Computed values

PBEsol gives monoclinic Cd$_2$SeTe in Cm, #8 a volume of 31.1 Å³ per atom.
rev-vdW-DF2 gives InTe in P63/mmc a volume of 36.3 Å³ per atom. In experiments on InTe (Fm-3m), the volume is 29.22 Å³/atom (diffraction).
PBEsol predicts that orthorhombic TaCoAl in Cmmm, #65 has a volume of 13.9 Å³ per atom.
WC predicts that orthorhombic Mg$_3$ZnS$_3$Se in Pmm2, #25 (-3% biaxial strain parallel to (001)) has a volume of 22.4 Å³ per atom.
r2SCAN gives tetragonal MgLa$_2$O$_4$ in I4/mmm, #139 (+0.8% biaxial strain parallel to (001)) a volume of 13.7 Å³ per atom.
PBE+D3(BJ) gives tetragonal GaBP$_2$ in P$\bar{4}$m2, #115 a volume of 15.4 Å³ per atom.
r2SCAN predicts that Cu3Au-type PdCu$_3$ has a volume of 12.4 Å³ per atom. Measurements on it find a volume of 12.56 Å³/atom (diffraction).
PBE gives monoclinic VW$_2$MoSi$_8$ in P2/m, #10 a volume of 13.5 Å³ per atom.
LDA gives Hf2VNb3N6 in P3m1 a volume of 10.3 Å³ per atom.
PET-OMat-S (machine-learned potential) predicts that rhombohedral AuAlS$_2$ in R3m, #160 has a volume of 23.8 Å³ per atom.
PBE gives orthorhombic sodium germanate in Cmc2$_1$, #36 a volume of 14.6 Å³ per atom. Experimentally, it has a volume of 13.78 Å³/atom (diffraction).
LDA gives trigonal TaSi$_3$C$_2$Ge$_2$ in P3m1, #156 a volume of 14.5 Å³ per atom.